First-principles data

compound	space group	system	functional	volume [Å³/atom]	observed
ordered Mg0.25Cd0.25Zn0.5O	Pm	-	PET-OMat-S (machine-learned potential)	13	-
Tm3Mn9Sn3Si2	P-62m	-	PBE	17	-
Al3NP2	P3m1	+1.5% equibiaxial strain in (0001)	PBE	18	-
Br3CsTi	P63/mmc	+1% equibiaxial strain in (0001)	PET-OMat-S (machine-learned potential)	34	unstrained Br3CsTi (P63/mmc): volume 32.27 Å³/atom (diffraction)
RuRh3	P63/mmc	-	PBE	14	-
ordered Ge0.5Si0.5O2	I-4	+0.75% equibiaxial strain in (001)	LDA	15	-
CuNiTi2	P4/mmm	-	PBE	14	-
ordered Ge0.5Si4.5C	Cm	+3% equibiaxial strain in (010)	PBEsol	17	-
dhcp copper	-	-	SevenNet-l3i5 (machine-learned potential)	12	Cu (Fm-3m): volume 11.81 Å³/atom (diffraction)
P6Ta5	P63/mcm	+3% axial strain in the [11-20] direction	PET-OMat-S (machine-learned potential)	17	-
TiWO5	Amm2	+1.5% biaxial strain in the (010) plane	LDA	13	-
AgHgAsS3	Cc	+1.6% biaxial strain in the (010) plane	PBE	24	unstrained AgHgAsS3 (Cc): volume 21.86 Å³/atom (diffraction)
GdN (gadolinium(III) nitride)	Fm-3m	-4.5% equibiaxial strain in (001)	PET-OMat-S (machine-learned potential)	15	unstrained GdN (Fm-3m): volume 15.62 Å³/atom (diffraction)
rock-salt SiC	Fm-3m	-	non-SCC DFTB (tight binding)	11	SiC (R3m): volume 10.33 Å³/atom (diffraction)
sinoite (disilicon dinitride oxide)	-	-3% equibiaxial strain in (010)	PET-OMat-S (machine-learned potential)	12	unstrained Si2N2O (Cmc21): volume 11.81 Å³/atom (diffraction)
Al5As6In	P3m1	-	AM05	24	-